compound, space group, method, volume [A^3/atom], measured
Cu5Zn2Al5, R-3m, r2SCAN meta-GGA, 14.1, -
orthorhombic Y3Ni2BeB6, "Cmmm, #65", r2SCAN meta-GGA, 11.4, -
tetragonal ordered Mg0.5Zn0.5Sb2, "P41, #76", r2SCAN meta-GGA, 33.5, -
tetragonal MgCoGa2, "I4/mmm, #139", r2SCAN+rVV10, 13.8, -
hexagonal Pa3Tc2RuSn3, "P-62m, #189", r2SCAN meta-GGA, 21.0, -
6H-BaRuO3, "P63/mmc, #194", r2SCAN meta-GGA, 13.4, BaRuO3 (R-3m): volume 13.78 Å³/atom (diffraction)
trigonal Mo2Re, "P-3m1, #164", r2SCAN+rVV10, 15.2, -
triclinic ordered Hg1.5Cd0.5GaSCl3, "P-1, #2", HSEsol, 26.3, -
monoclinic Sr3In4Ga2As6, "P2/m, #10", r2SCAN meta-GGA, 27.0, -
Dy2Si2O7, P-1, r2SCAN meta-GGA, 11.9, "volume 12.03 Å³/atom (293 K, diffraction)"
orthorhombic Ag2GeTe3, "Cmc21, #36", r2SCAN+rVV10, 30.8, -
pyrochlore Lu2V2O7, -, r2SCAN+U, 11.0, -
ZnAsP, Pna21, r2SCANh, 21.5, -
Cs2HgGeTe4, Fddd, r2SCAN+rVV10, 40.4, -
trigonal CaZn2Si4As6, "P312, #149", DFT (PBEsol), 21.1, -
trigonal Ta3V6WGe2, "P3m1, #156", DFT (PBEsol), 14.4, -